DFT results

We ran mTASK on copper gallium diselenide (Ibam, no. 72) and found that its theoretical band-gap energy is 1.7 eV. Experimentally, CuGaSe2 (chalcopyrite, I-42d) has a band gap of 1.67 eV. We ran PBEsol on ordered CsRbCuP0.5As0.5 (Pm, no. 6) and found that its effective mass of electrons is 0.39 m₀. When Nb3Ta3HfC7 (R3m, no. 160) (at 5 gigapascals) is calculated with PBEsol, the theoretical band-gap energy is 0.0 eV. We ran HSE06 on Re2U (Cmcm, no. 63) (+3% biaxial strain in (001), no Poisson relaxation) and found that its theoretical band-gap energy is 0.0 eV. When vanadium dioxide(R) (parallel spins) is calculated with PBEsol, the atomic volume is 10 A^3/atom. In experiments on VO2 (P42/mnm), the volume is 9.77 Å³/atom (diffraction). We ran PBEsol on CdSb2 (I4122, no. 98) and found that its lowest ω_opt(Γ) (< 0 if imaginary) is 31.22 cm^-1. We ran rev-vdW-DF2 on CrCu2S4 (I-42m, no. 121) (remark: doubtful: the gap is so narrow that the bands may be inverted) and found that its hole effective mass mh* harmonically averaged over directions is 0.742 m₀. When PbHgCu2Se2Te2 (C2, no. 5) (-2% uniaxial deformation along [001]) is calculated with r2SCAN, the electronic density of states near the Fermi level (within about 0.2 eV) is 0.247 states/eV per atom, the E_strain is 1.058 meV atom⁻¹ and the uniaxial normal stress (compression negative) is -0.575 GPa. When YSc3AlN5 (Imm2) is calculated with r2SCAN, the atomic volume is 12 A^3/atom. When CdMgGe (F-43m, no. 216) is calculated with PBEsol, the atomic volume is 22 A^3/atom. We ran PET-OMat-S (machine-learned potential) on AlCu (P-6m2, no. 187) and found that its atomic volume is 16 A^3/atom. In the lab, AlCu (C2/m) shows a volume of 14.03 Å³/atom (diffraction). When vanadium digermanide (P6222, no. 180) ((0001) biaxial strain, ε = -1%) is calculated with PBEsol, the E_strain is 3.167 meV atom⁻¹ and the average of the two in-plane principal stresses (tension taken as positive) is -3.484 GPa. We ran PBEsol on InScLu2N (P4/mmm, no. 123) and found that its elastic tensor component C33 is 212.4 GPa, its elastic tensor component C44 is 82.12 GPa, its Poisson's ratio (Voigt–Reuss–Hill average) is 0.197, its longitudinal sound velocity vl (polycrystalline) is 4.855 km s⁻¹, its transverse acoustic velocity vT in polycrystalline form is 2.982 km s⁻¹ and its θD from the mean sound velocity is 367.4 K. When Ni2Ru4Lu5Y (I4/mmm, no. 139) (at 3 gigapascals) is calculated with SevenNet-0 (machine-learned potential), the atomic volume is 18 A^3/atom. We ran PBEsol on CoAl6 (R-3m) (spins alternating (0001) planes) and found that its atomic volume is 15 A^3/atom. We ran r2SCAN on Pb2GeMgTe4 (Cmmm, no. 65) and found that its atomic volume is 31 A^3/atom. We ran PBEsol on Al5CoNb (P4/mmm, no. 123) and found that its E_f is -0.4 eV atom⁻¹. When PbGe3 (R3m, no. 160) (same cell size and shape as SnGe3) is calculated with PBEsol, the electronic density of states near the Fermi level (within about 0.2 eV) is 0.122 states/eV per atom. We ran rMS-RPBEl on VNbMn2O8 (P2/m, no. 10) and found that its magnetic moment is 0.6 μ_B/atom. When ordered Sn0.5Ge0.5O2 (Cmmm, no. 65) (+2.4% biaxial strain in (100), no Poisson relaxation) is calculated with GW (G0W0 from HSE06), the theoretical band-gap energy is 3.0 eV. When Mn2GeCl6 (C2/m, no. 12) (same cell size and shape as Mn2GeBr6) is calculated with rVV10, the largest on-site spin moment is 4.521 Bohr magnetons. When AuAgCu8 (P2/m, no. 10) (same cell size and shape as Pt8AgAu) is calculated with HSE06, the electronic density of states near the Fermi level (within about 0.2 eV) is 0.241 states/eV per atom. We ran HSE06+D3 on C4Cl4S3 (P-1) (at 1 GPa) and found that its theoretical minimum direct band gap is 3.231 eV and its hole effective mass mh* harmonically averaged over directions is 3.609 m₀. We ran HSE06+BSE on CdZnCsBO3Cl2 (R3, no. 146) (at 0.5 gigapascals) and found that its binding energy E_bind of the lowest momentum-direct exciton is 1.140 eV, its lowest dipole-allowed exciton energy is 4.241 eV and its 589 nm refractive index with excitonic contributions included is 1.702. When In3S4 (C2/m) is calculated with r2SCAN, the electronic density of states near the Fermi level (within about 0.2 eV) is 0.160 states/eV per atom. We ran r2SCAN on CsCrO2 (Fd-3m) (remark: doubtful) and found that its atomic volume is 19 A^3/atom. We ran r²SCAN+D3(BJ)+SOC on PdNbSi (Pnma, no. 62) (-1% uniaxial deformation along [100]) and found that its atomic volume is 15 A^3/atom. We ran r2SCAN on ordered Ta0.5Nb0.5WSi2C4 (Cm, no. 8) and found that its atomic volume is 12 A^3/atom. We ran mBEEF on AuFe2WN (P4/mmm, no. 123) (remark: not the ground state) and found that its atomic volume is 12 A^3/atom. When C2H8IN (C2/m, no. 12) (at 3 gigapascals) is calculated with HSE06+D3(BJ) (remark: doubtful), the hole effective mass mh* harmonically averaged over directions is 2.575 m₀. We ran r2SCAN on α-vanadium pentoxide (Pmmn, no. 59) (shear strain of +0.75% between the [010] and [001] directions) and found that its E_strain is 0.092 meV atom⁻¹ and its τ is 0.299 GPa. We ran LDA on PbSrK2Si2O7 (P3, no. 143) and found that its theoretical minimum direct band gap is 3.430 eV.